DFT results

Calculations on ZnAlBO$_4$ (space group I$\bar{4}$, No. 82) with SevenNet-0 (machine-learned potential) yield a volume of 10.5 Å³/atom. With LDA, we obtain for InSbO$_3$ (space group R3m, No. 160) a volume of 15.3 Å³/atom. Calculations on intermetallic TaW$_3$Mo$_3$Al (space group R3, No. 146) with GGA-PBEsol yield a volume of 15.7 Å³/atom. Calculations on LaFe$_2$Ge$_2$ (lanthanum iron germanide) (space group I4/mmm, No. 139) with r²SCAN yield a volume of 17.2 Å³/atom. Calculations on intermetallic LaTiIr$_2$Ga (space group I$\bar{4}$m2, No. 119) with optB86b-vdW yield a volume of 19.2 Å³/atom. With GGA-PBEsol, we obtain for Na$_2$YBiTe$_3$Se (space group Pm, No. 6) (-2% biaxial strain in the (010) plane) a volume of 29.2 Å³/atom. In experiments on CaGeO3 (Pnma), the volume is 10.32 Å³/atom (diffraction). With HSE06, we obtain for cubic CaGeO$_3$ perovskite (space group Pm$\bar{3}$m, No. 221) a volume of 10.4 Å³/atom. With LDA, we obtain for B2 CoSi a volume of 10.2 Å³/atom. Calculations on CaIrB (space group P-6m2) with r²SCAN yield a volume of 16.8 Å³/atom. When V (Im-3m) is measured, the volume is 13.78 Å³/atom (diffraction). Calculations on body-centered cubic V (started as R-3m) with MEAM (force field) yield a volume of 13.9 Å³/atom. Calculations on Pd5AgS (space group P4/mmm) with HSE06 yield a volume of 15.4 Å³/atom. Calculations on Cd$_3$HgZn$_2$Te$_3$Se$_3$ (space group Cm, No. 8) with r²SCAN yield a volume of 29.8 Å³/atom. Calculations on ordered Mg$_{0.25}$Hg$_{0.75}$Se$_{0.25}$Te$_{0.75}$ (space group Amm2, No. 38) with optPBE-vdW yield a volume of 35.1 Å³/atom. Calculations on intermetallic LiNbIrGa (space group F$\bar{4}$3m, No. 216) with r²SCAN yield a volume of 14.4 Å³/atom. Calculations on Pt$_3$B$_2$ (platinum boride) (space group R$\bar{3}$c, No. 167) with r²SCAN yield a volume of 12.3 Å³/atom. Calculations on wurtzite MgSe (space group P63mc) (+2% biaxial strain in the (0001) plane) with PET-MAD-S 1.6 (machine-learned potential) yield a volume of 26.9 Å³/atom. With PET-OMat-S (machine-learned potential), we obtain for BaPt$_3$Ge$_2$ (barium platinum germanide) (space group P6/mmm, No. 191) (remark: doubtful: it relaxed to a cell whose proportions differ from the given one's by over 8%) a volume of 20.0 Å³/atom. With HSE06+D3, we obtain for YClBr$_2$ (space group C2/m, No. 12) a volume of 35.3 Å³/atom. Calculations on ScZn$_3$GaO$_6$ (scandium zinc gallium oxide) (space group R3m, No. 160) with mBEEF yield a volume of 11.7 Å³/atom. Calculations on Ga$_2$S$_2$Se (space group Cc, No. 9) with rSCAN yield a volume of 23.3 Å³/atom. Calculations on Sr2MgP2 (space group Cmc21) with r²SCAN yield a volume of 27.0 Å³/atom. With GGA-PBEsol, we obtain for Fe$_3$GeAl$_2$ (space group P4/mmm, No. 123) a volume of 11.4 Å³/atom. As measured, PtS (P42/mmc) at ambient pressure has a volume of 18.36 Å³/atom (diffraction). With r²SCAN, we obtain for cooperite (PtS) (at 6 GPa) a volume of 17.9 Å³/atom. With BEEF-vdW, we obtain for intermetallic V$_2$Co (space group I4/mcm, No. 140) a volume of 12.7 Å³/atom.